formula	symmetry	system	expt.	method	remark	result
K4Zn5W6O25 (potassium zinc tungsten oxide)	R3, rhombohedral	-	-	r2SCAN	-	volume 17 Å³/atom
Zr2Ga3 intermetallic	Fdd2, orthorhombic	interstitial N atom	-	r2SCAN	-	total magnetic moment of the cell with one extra N atom relative to the pristine cell 0.00 μ_B
Cs3LaThSnS6	P6_322, hexagonal	-	-	r2SCAN+rVV10	-	shear modulus 21 GPa; Young's modulus (Y) 53 GPa
Sc5Ru3 intermetallic	P4/mmm, tetragonal	-	-	r2SCAN	-	incompressibility 95 GPa
Na2Sr4(O2)5 (20-3) surface	C2/m, monoclinic	-	-	r2SCAN	-	ionization potential (IP) 4.5 eV
Na4Zr4In3N2 (sodium zirconium indium nitride)	P3m1, trigonal	-	-	r2SCAN+rVV10	-	shear modulus 17 GPa; Young's modulus (Y) 46 GPa
CsScSe2 (cesium scandium selenide)	C2/c, monoclinic	-	-	HSE06	-	calculated E_gap 3.3 eV
TiNb7N12	Pm	neutral N vacancy, N-rich	-	r2SCAN	-	ΔEf 0.4 eV
NdNiGe (neodymium nickel germanide)	I4_1md, tetragonal	-	-	PBEsol	4f moments left out	net magnetization 0.0 Bohr magnetons per atom
La2Ir intermetallic	P4_2/mnm, tetragonal	-	-	r2SCAN	-	DOS at EF 0.764 per eV per atom
VCoAs	F-43m	-	-	r2SCAN	-	ΔHf -0.4 eV atom⁻¹
La2Mo3O12	C2/c	-	volume 15.21 Å³/atom (diffraction)	r2SCAN	-	volume 15 Å³/atom
Cd7Zn2S8Cl2 (001) surface	P-4m2, tetragonal	-	-	r2SCAN+rVV10	-	ionization potential (semilocal DFT) 7.17 eV; semi-local DFT electron affinity (EA) 5.34 eV
CsSc6NiIr5Al2Te2	P-4m2, tetragonal	-	-	r2SCAN	-	surface energy of the most stable facet and termination 0.26 J/m²; WF of the most easily formed facet in its most stable termination 1.20 eV
HfZrTiSi4SbSe (001) surface	Amm2, orthorhombic	-	-	r2SCAN	on the second side of (001), next to Se and Zr	r²SCAN barrier height Eb for dissociative chemisorption of gaseous H2 2.06 eV; r²SCAN transition state energy for dissociative chemisorption of H2 2.06 eV; E_ads(dissociated H2, adjacent fragments, r2SCAN) 1.78 eV
Ca5Mg4V6O24 (calcium magnesium vanadium oxide)	C2, monoclinic	(110) face	-	r2SCAN	may be polar	surface energy σ 1.5 J/m²